Calculated properties

* SiO₂ (C2, No. 5), -0.8% biaxial strain in the (010) plane: HISS calculated Eg^dir 8.490 eV [observed: unstrained SiO2 (P42/mnm): optical gap 8.75 eV (single crystal, 290 K, optical absorption threshold)]